First-principles data

Task: estimate the PBEsol result for RuPdSi (P4/nmm) (on the lattice of CoPdSi).
Answer: mean density of states in a window of roughly ±0.2 eV centred on EF 0.918 states/eV per atom

Q: What does WC give for TiNb4 (I4/m) (at 6 GPa)?
A: The mean density of states in a window of roughly ±0.2 eV centred on EF is 1.554 states/eV per atom.

Task: estimate the HSE06 result for Sc2NiCu2 (I4/mmm).
Answer: mean density of states in a window of roughly ±0.2 eV centred on EF 0.416 states/eV per atom

Q: What does AM05 give for Co3Pd2Ge3 (P3m1) (on the lattice of Co3Pd2Ni3)?
A: The mean density of states in a window of roughly ±0.2 eV centred on EF is 0.910 states/eV per atom, the spin polarization near the Fermi level is -21.35 % and the largest atomic spin magnetic moment is 1.163 Bohr magnetons.

Q: What does optPBE-vdW give for CoRhNiAg (Cmm2)?
A: The mean density of states in a window of roughly ±0.2 eV centred on EF is 1.370 states/eV per atom, the average Fermi velocity is 2.394 10⁵ m/s, the spin polarization near the Fermi level is -54.82 % and the largest atomic spin magnetic moment is 1.791 Bohr magnetons.

Q: What does BLYP give for ordered Mo0.5W0.5Co2Ni (Cmmm) (-2.4% biaxial strain in the (010) plane)?
A: The mean density of states in a window of roughly ±0.2 eV centred on EF is 1.126 states/eV per atom.

Task: estimate the PBEsol result for Ca2WTiO6 (C2/m).
Answer: mean density of states in a window of roughly ±0.2 eV centred on EF 0.337 states/eV per atom, G_Hill 80.90 GPa, Hill Young's modulus EH 212.4 GPa, ν_VRH 0.312, isotropic aggregate VP 7.088 km/s and transverse wave speed cT in a polycrystalline solid 3.702 km/s

Q: What does TM give for ordered Zr0.5Ti0.5S0.5Se1.5 (Pm)?
A: The mean density of states in a window of roughly ±0.2 eV centred on EF is 0.090 states/eV per atom.

Q: What does rSCAN give for NbSiSe (P4/nmm) (+1.6% biaxial strain in the (001) plane, other dimensions held)?
A: The mean density of states in a window of roughly ±0.2 eV centred on EF is 0.390 states/eV per atom.

Task: estimate the mBEEF result for In3AlO (Pm-3m).
Answer: mean density of states in a window of roughly ±0.2 eV centred on EF 0.557 states/eV per atom

Task: estimate the TM result for NaInAs (C2/m) (+1% biaxial strain in the (001) plane).
Answer: mean density of states in a window of roughly ±0.2 eV centred on EF 0.082 states/eV per atom

Task: estimate the PBEsol result for Hf2NiSi2 (C2/m) (+2.4% biaxial strain in the (001) plane).
Answer: mean density of states in a window of roughly ±0.2 eV centred on EF 0.488 states/eV per atom, strain energy Es 14.51 meV atom⁻¹ and direction-averaged in-plane stress σip (positive for tension) 6.389 GPa

Task: estimate the PBEsol result for NbV5 (P-3m1) (-2% uniaxial strain along [0001]).
Answer: mean density of states in a window of roughly ±0.2 eV centred on EF 1.567 states/eV per atom, strain energy Es 1.233 meV atom⁻¹ and axial stress under uniaxial loading (tensile positive) -1.531 GPa

Q: What does r2SCAN+D3(BJ)-ATM+SOC give for PtCu5Al4 (P3m1) (-3.6% biaxial strain in the (0001) plane, other dimensions held)?
A: The mean density of states in a window of roughly ±0.2 eV centred on EF is 0.284 states/eV per atom.

Task: estimate the PBEsol result for Ba2RhPdSn4 (Amm2).
Answer: mean density of states in a window of roughly ±0.2 eV centred on EF 0.446 states/eV per atom

Q: What does WC give for Nb2NiAl3 (R-3m)?
A: The mean density of states in a window of roughly ±0.2 eV centred on EF is 0.629 states/eV per atom.

Task: estimate the r2SCAN result for CuAl2-type FeGe2 (+0.75% uniaxial strain along [001]).
Answer: mean density of states in a window of roughly ±0.2 eV centred on EF 0.402 states/eV per atom, spin polarization near the Fermi level -8.91 %, largest atomic spin magnetic moment 1.980 Bohr magnetons, strain energy Es 0.624 meV atom⁻¹ and axial stress under uniaxial loading (tensile positive) 1.839 GPa
As measured, unstrained FeGe2 (tetragonal Al2Cu type, I4/mcm) has an ordered moment of 1.2 μB (for Fe).

Task: estimate the r2SCAN result for Nb5Ni (Cmmm) (+1% uniaxial strain along [001]).
Answer: mean density of states in a window of roughly ±0.2 eV centred on EF 0.960 states/eV per atom, strain energy Es 0.862 meV atom⁻¹ and axial stress under uniaxial loading (tensile positive) 1.744 GPa

Task: estimate the r2SCAN+rVV10 result for HfNbSe2Te2 (C2/m) (+0.5% biaxial strain in the (100) plane).
Answer: mean density of states in a window of roughly ±0.2 eV centred on EF 0.474 states/eV per atom, strain energy Es 0.414 meV atom⁻¹ and direction-averaged in-plane stress σip (positive for tension) 0.576 GPa

Q: What does PBEsol give for LaMnNP (P4/nmm)?
A: The mean density of states in a window of roughly ±0.2 eV centred on EF is 0.476 states/eV per atom, the spin polarization near the Fermi level is -26.82 %, the G_Hill is 85.48 GPa, the Hill Young's modulus EH is 219.5 GPa, the elastic tensor component C11 is 270.2 GPa and the elastic tensor component C12 is 129.7 GPa.

Task: estimate the r2SCAN+D3(BJ) result for Ta2Te3 (C2/m) (-1% uniaxial strain along [010]).
Answer: mean density of states in a window of roughly ±0.2 eV centred on EF 0.380 states/eV per atom, strain energy Es 1.197 meV atom⁻¹ and axial stress under uniaxial loading (tensile positive) -1.117 GPa

Q: What does TASK give for Zn3PrBi2 (P-3m1) (on the lattice of Li3PrBi2)?
A: The mean density of states in a window of roughly ±0.2 eV centred on EF is 0.910 states/eV per atom, the spin polarization near the Fermi level is 62.19 % and the largest atomic spin magnetic moment is 2.156 Bohr magnetons.

Task: estimate the LDA result for ZrRu3N4 (Cmmm) (at 12 GPa).
Answer: mean density of states in a window of roughly ±0.2 eV centred on EF 0.928 states/eV per atom

Task: estimate the PBEsol result for Hf2ScN (P63/mmc) (+3% biaxial strain in the (10-10) plane).
Answer: mean density of states in a window of roughly ±0.2 eV centred on EF 1.125 states/eV per atom, strain energy Es 23.86 meV atom⁻¹ and direction-averaged in-plane stress σip (positive for tension) 7.140 GPa

Task: estimate the LDA result for D03 Mn3Si.
Answer: mean density of states in a window of roughly ±0.2 eV centred on EF 1.220 states/eV per atom, average Fermi velocity 1.727 10⁵ m/s, spin polarization near the Fermi level 45.98 % and largest atomic spin magnetic moment 1.617 Bohr magnetons
When it is measured, the ordered moment is 2 μB (Heusler type, for Mn, Mn I site, approximate).

Task: estimate the PBEsol result for D022 VAl3 (I4/mmm) (+2.4% shear strain between [100] and [001]).
Answer: mean density of states in a window of roughly ±0.2 eV centred on EF 0.256 states/eV per atom, average Fermi velocity 1.992 10⁵ m/s, strain energy Es 2.767 meV atom⁻¹ and shear stress component 2.551 GPa

Q: What does HSE06 give for rhombohedral Bi (R-3m) (+0.75% uniaxial strain along [11-20]) (remark: doubtful: the k-mesh, or the interpolation on it, may be too coarse)?
A: The mean density of states in a window of roughly ±0.2 eV centred on EF is 0.046 states/eV per atom.

Q: What does LDA give for Sc3Se2S2 (C2/m) (+2% uniaxial strain along [010])?
A: The mean density of states in a window of roughly ±0.2 eV centred on EF is 0.466 states/eV per atom.

Task: estimate the r2SCAN+SOC result for Gd2B3C2 (Cmmm) (-0.75% uniaxial strain along [001]).
Answer: mean density of states in a window of roughly ±0.2 eV centred on EF 0.263 states/eV per atom, largest atomic spin magnetic moment 6.792 Bohr magnetons and maximum on-site orbital magnetic moment (absolute value) 0.008 Bohr magnetons

Q: What does r2SCAN give for MoCu2 (I4/mmm)?
A: The mean density of states in a window of roughly ±0.2 eV centred on EF is 0.619 states/eV per atom and the average Fermi velocity is 5.414 10⁵ m/s.

Q: What does PBEsol give for Mn3Ni (I4/mmm)?
A: The mean density of states in a window of roughly ±0.2 eV centred on EF is 0.891 states/eV per atom, the spin polarization near the Fermi level is 16.25 % and the largest atomic spin magnetic moment is 1.747 Bohr magnetons.

Task: estimate the r2SCAN+rVV10 result for Sn2TiTe2Se4 (C2/m) (-2% biaxial strain in the (001) plane).
Answer: mean density of states in a window of roughly ±0.2 eV centred on EF 0.374 states/eV per atom, strain energy Es 6.043 meV atom⁻¹ and direction-averaged in-plane stress σip (positive for tension) -1.745 GPa